First-principles data

mTASK predicts that CaSbO3 (C2/m) (in the SrSbO3 lattice) has a calculated E_gap of 1.88 eV.

DD-PBE0 predicts that ScAg3As2O8 (C2/m) (biaxially strained by +2.4% in the (100) plane) has a calculated E_gap of 3.13 eV.

evGW@r2SCAN predicts that Ag3PS4 (I-42m) (biaxially strained by -2% in the (001) plane) has a calculated E_gap of 2.41 eV. In the lab, unstrained Ag3PS4 (Pmn21) shows a band gap of 2.43 eV (powder, diffuse reflectance).

DFT-r2SCAN gives CuPN2 (I-42d) a calculated E_gap of 2.16 eV.

HSEsol predicts that MnAgIn2Te4 (I-42m) has a calculated E_gap of 0.00 eV.

HSE06@PBE gives ordered Cs0.5Rb0.5H (P4/mmm) (biaxially strained by +2.4% in the (110) plane) a calculated E_gap of 3.41 eV.

LAK gives Cu2ZnO4 (I41/amd) a calculated E_gap of 0.75 eV.

DFT-r2SCAN predicts that KAg3CdC6N6 (P312) (+1.5% biaxial strain in the (0001) plane) has a calculated E_gap of 2.76 eV.

DFT (LDA) gives Co2Ni3Si10 (Immm) (-1.2% biaxial strain in the (001) plane) a calculated E_gap of 0.00 eV.

DFT-r2SCAN predicts that Mn3Hg3S4Te2 (P3m1) (in the Zn3Hg3S4Te2 lattice) has a calculated E_gap of 0.00 eV.

DFT-r2SCAN gives MoCo3Si5 (P3m1) a calculated E_gap of 0.00 eV.

LAK predicts that KLiSn4Br10 (I422) (on the lattice of KLiSn4I10) has a calculated E_gap of 2.96 eV.